First-principles data

When zinc-blende AlN is calculated with GW (G₀W₀@PBE), the computed E_g (direct) is 5.657 eV. Experimentally, AlN (F-43m) has a smallest direct gap of 5.93 eV (film, spectroscopic ellipsometry).